DFT results

HSE06 gives Cs2ZnSiTe4 in I-42m a calculated band gap of 1.90 eV.
HSE06 predicts that sulvanite Cu₃VS₄ has a calculated band gap of 2.03 eV. As measured, Cu3VS4 (P-43m) has an optical gap of 1.3 eV (at an unstated temperature, by infrared absorption).
r2SCAN+rVV10 predicts that C2ON2 in Cm has a calculated band gap of 2.48 eV.
HSE06 predicts that lithium uranate (Li₂UO₄) in No. 12 has a calculated band gap of 3.77 eV.
DD-r2SCANH with spin-orbit coupling predicts that K2SnS3 in Cmc21 has a calculated band gap of 3.32 eV.
r2SCAN predicts that Lu1 S2 Y1 in No. 123 has a calculated band gap of 0.00 eV.
HSE06 gives Cu3VTe3S in R3m a calculated band gap of 1.05 eV.
HSE06 gives Al1 Ca2 La1 O5 in No. 99 a calculated band gap of 4.13 eV.
HSE06 predicts that Cu2 Ge1 Mg1 Se4 in No. 82 has a calculated band gap of 1.30 eV.
r2SCAN gives Au7 Y1 in No. 225 (non-spin-polarized) a calculated band gap of 0.00 eV.
r2SCAN+D4 predicts that IrPtB in P-3m1 has a calculated band gap of 0.00 eV.
HSE06 predicts that Cd₂B₅O₉At·H₂O in No. 1 has a calculated band gap of 3.66 eV.
HSE06 gives F2 O6 P2 Ti1 in No. 164 a calculated band gap of 4.03 eV.
HSE06 predicts that O6 Sb1 Ti1 Tl1 in No. 149 has a calculated band gap of 2.98 eV.
r2SCAN gives Cl1 Ge1 I1 in No. 62 a calculated band gap of 2.48 eV.
HSE06 gives Be2AlAsSe2 in Pmn21 a calculated band gap of 2.02 eV.